DFT results

r2SCAN+rVV10 gives MoReS₄ (P6̄m2, hexagonal) (under 1 GPa) an average DOS within approximately ±0.2 eV of the Fermi level of 0.425 states/eV per atom, a spin polarisation in the vicinity of the Fermi level of 54.52 % and a maximum local spin moment of 0.734 μ_B. r2SCAN+rVV10 gives C5H9Cl4Hg2NO2 (P1) a calculated E_gap of 3.49 eV. LDA gives Ca₃FeN₃ (Cmcm, orthorhombic) (remark: doubtful: it includes the strain energy of another functional's geometry) a formation energy from the elements of -1.08 eV atom⁻¹. GFN1-xTB (tight binding) gives W3TaS8 (P-6m2) a compression modulus of 62 GPa. PET-OMAD-S (machine-learned potential) predicts that Zr5TaGe4 (P4/m) (+2% biaxial strain in the (001) plane, other dimensions held) has a strain-induced change in total energy of 13.58 meV atom⁻¹ and an average in-plane stress (tensile positive) of 5.648 GPa. GGA-PBEsol gives ordered MgSn₀.₅Si₀.₅N₂ (I4̄, tetragonal) (-2% uniaxial strain parallel to [001]) (remark: without LO-TO splitting) a maximum zone-center phonon frequency (no LO-TO splitting) of 770 cm⁻¹. r2SCAN+D3(BJ) gives 6R-tantalum(IV) sulfide (R3m, rhombohedral) (-1.5% isotropic strain within the (0001) plane) a lattice parameter a of 3.291 Å, a lattice constant c of 35.90 Å, a density of 7.250 g/cm3, a mean nearest-neighbor separation of 2.453 Å, a d_min(S–first shell) of 2.450 Å and a distance from S to its farthest first-shell neighbor of 2.459 Å. Experiment gives unstrained TaS2 (hR6, R3m) a = 3.335, c = 35.85 Å (hexagonal cell). Experiment gives unstrained TaS2 (phase not stated) a density of 6.86 g/cm³. r²SCAN predicts that Co₆CuNi₅ (Immm, orthorhombic) (remark: doubtful: the average over energy may be far from the value at the Fermi level itself, and can even change the other way) has an average DOS within approximately ±0.4 eV of the Fermi level of 0.838 states/eV per atom. SevenNet-l3i5+D3(BJ) (machine-learned potential) predicts that C₂₄H₁₅F₆O₈SbS₈ (P1̄, triclinic) has a cell volume per atom of 11.8 A^3/atom. r²SCAN gives NaBaCdSb (P4/nmm) a softest optical mode frequency at q = 0 (negative if unstable) of 21.76 cm⁻¹. GGA-PBEsol gives Cu₆AlGe (P4/mmm, tetragonal) a calculated E_gap of 0.00 eV. EAM (force field) gives Ag₈Cu (C2/m, monoclinic) a compression modulus of 109 GPa. r²SCAN gives W₃N (P6₃22, hexagonal) (under 6 GPa) a cell volume per atom of 13.1 A^3/atom. HSE06+D3 predicts that ordered HfSe₁.₂₅S₀.₇₅ (Pm, monoclinic) (Pm site ordering, fraction of unlike pairs = 50%) has a density of 6.701 g/cm3, a mean nearest-neighbor separation of 2.585 Å, a lattice parameter a of 6.390 Å, a length of lattice vector b of 3.690 Å, a lattice constant c of 12.88 Å and a β (conventional cell) of 100.4 deg. vdW-DF3-opt1 gives Nb₂VMo (P4/mmm, tetragonal) an average DOS within approximately ±0.2 eV of the Fermi level of 1.151 states/eV per atom and an average vF of 4.727 10⁵ m/s. r²SCAN predicts that LiAg₂TaSe₄ (I4̄, tetragonal) (-4.5% uniaxial strain parallel to [100]) (remark: doubtful) has an effective mass of electrons of 0.76 m_e. GGA-PBEsol gives HfTa₂CrC₄ (C2/m, monoclinic) a magnetic moment of 0.24 μ_B/atom. rVV10 predicts that C₅H₅NO₃ (Pnma, orthorhombic) (under 4 GPa) has a softest optical mode frequency at q = 0 (negative if unstable) of -32.74 cm⁻¹. MS0 predicts that NbMnAl (P6₃/mmc, hexagonal) (spin-unpolarized) (remark: doubtful: it includes the strain energy of another functional's geometry) has a ΔE vs. FM start of 816.5 meV per Mn atom. AM05 predicts that SrMnSn (P4/nmm) has a maximum local spin moment of 3.887 μ_B. r2SCAN+D3(BJ) predicts that C₆H₁₄Fe₂N₄O₄S₂ (P1̄, triclinic) has a cell volume per atom of 10.6 A^3/atom. In experiments on it, the volume is 11.21 Å³/atom (273 K, diffraction). GAM predicts that InGa4As4Sb (Cm) (remark: doubtful: it includes the strain energy of another functional's geometry) has a formation energy from the elements of -0.19 eV atom⁻¹. r²SCAN predicts that Sn₂Ge₂Si₃ (R3m, rhombohedral) (-0.8% isotropic strain within the (0001) plane) has a lattice parameter a of 4.090 Å, a lattice constant c of 71.02 Å, a density of 4.522 g/cm3, a mean nearest-neighbor separation of 2.453 Å, a d_min(Ge–first shell) of 2.380 Å and a distance from Ge to its farthest first-shell neighbor of 2.630 Å. PET-OMat-S (machine-learned potential) gives RhCo₄ (I4/m, tetragonal) a softest optical mode frequency at q = 0 (negative if unstable) of 155.7 cm⁻¹. HSE gives HfZr₂Ru₄Ge₂Si₂ (Immm, orthorhombic) (with the lattice vectors of HfZr₂Ni₄Ge₂Si₂) a calculated E_gap of 0.00 eV. r2SCAN+rVV10 predicts that CrPt₄PdP (P4/mmm, tetragonal) (remark: doubtful: it includes the strain energy of another functional's geometry) has a formation energy from the elements of -0.40 eV atom⁻¹. HSE predicts that GeSe2 (I-42d) (at 8 GPa) has a calculated E_gap of 1.43 eV. Measurements on GeSe2 (P21/c) at ambient pressure find a band gap of 2.74 eV (at an unstated temperature). r2SCAN+rVV10 gives C₅H₁₀N₂NiO₈ (P1̄, triclinic) (under 4 GPa) (remark: doubtful: the cell may not be fully relaxed; without LO-TO splitting) a maximum zone-center phonon frequency (no LO-TO splitting) of 3581 cm⁻¹. HSE06+D3(BJ) gives W₂MoS₂Se₂Te₂ (P3m1, trigonal) (remark: doubtful) a calculated E_gap of 0.23 eV. HSE06+D3 predicts that GeF4 (I-43m) (at 1 GPa) has an energy at which optical absorption first reaches 10 per micrometre of 8.497 eV, a reflectivity R(λ = 589 nm) of 2.156 %, a refractive index at 589 nm of 1.344, an extinction coefficient κ (λ = 589 nm) of 0.000, a refractive index at 193 nm of 1.418 and an extinction coefficient κ (λ = 193 nm) of 0.000. r2SCAN-L gives ZnBiNO (P4/nmm, tetragonal) (under 12 GPa) an energy at which optical absorption first reaches 10 per micrometre of 2.107 eV, a reflectivity R(λ = 589 nm) of 39.91 %, a refractive index at 589 nm of 4.381, an extinction coefficient κ (λ = 589 nm) of 0.457, a refractive index at 193 nm of 1.890 and an extinction coefficient κ (λ = 193 nm) of 1.544. SevenNet-0 (machine-learned potential) predicts that Cs₂RhBr₅ (P4/mmm, tetragonal) has a compression modulus of 9 GPa.